First-principles data

formula & symmetry & case & method & remark & cell volume per atom [Å^3/atom] & lab value \\
\hline
CsCl-type LiAg & #221 & - & PBE & - & 16.0 & volume 15.90 Å³/atom (diffraction) \\
LaF3 & Pnma & - & PBE & - & 14.6 & LaF3 (P-3c1): volume 13.74 Å³/atom (diffraction) \\
WO$_{3}$ & #113 & -1.2% (001) biaxial strain & r²SCAN & - & 13.9 & unstrained WO3 (P21/c): volume 13.24 Å³/atom (diffraction) \\
rhombohedral Sb & #166 & uniaxial [11$\bar{2}$0] strain of +1% & PBE & - & 32.5 & unstrained Sb (R-3m): volume 30.14 Å³/atom (diffraction) \\
TlAlSSe & #123 & - & PET-OMat-S (machine-learned potential) & - & 23.4 & - \\
rock-salt SnSb & - & - & LAK & - & 31.2 & volume 28.79 Å³/atom (diffraction) \\
CuIn$_{5}$O$_{8}$ & #216 & uniaxial [001] strain of +1% & r²SCAN & - & 13.4 & - \\
ordered Ga$_{0.5}$Al$_{0.5}$N & #156 & - & PET-MAD-S 1.6 (machine-learned potential) & - & 10.9 & - \\
Cd$_{2}$SO & #123 & - & r²SCAN & - & 16.9 & - \\
TaW$_{2}$ & #69 & uniaxial [010] strain of -0.75% & PET-OMAD-S (machine-learned potential) & - & 16.2 & - \\
spinel Hf$_{3}$N$_{4}$ & - & - & PBE & - & 13.4 & Hf3N4 (I-43d): volume 10.75 Å³/atom (diffraction) \\
LiAg$_{2}$PS$_{4}$ & #121 & - & PET-OMat-S (machine-learned potential) & - & 21.6 & - \\
Heusler Ru$_{2}$FeSn & - & - & PBE & doubtful & 15.1 & volume 14.91 Å³/atom (diffraction) \\
scheelite ZrGeO$_{4}$ & - & uniaxial [001] strain of +1.5% & PBEsol & - & 10.5 & unstrained ZrGeO4 (I41/a): volume 10.41 Å³/atom (diffraction) \\
CdSnGe2O7 & C2 & -2.4% biaxial strain in the (001) plane & PBEsol & - & 12.7 & - \\
CdPTe$_{3}$ & #12 & - & PET-OMAD-S+D3(BJ) (machine-learned potential) & - & 27.4 & - \\